First-principles data

Experiment gives Cs2TlAgBr6 (Fm-3m) a = 11.08 Å. optB86b-vdW predicts that Cs2TlAgBr6 [Fm-3m] has a lattice parameter a of 11.101 Å.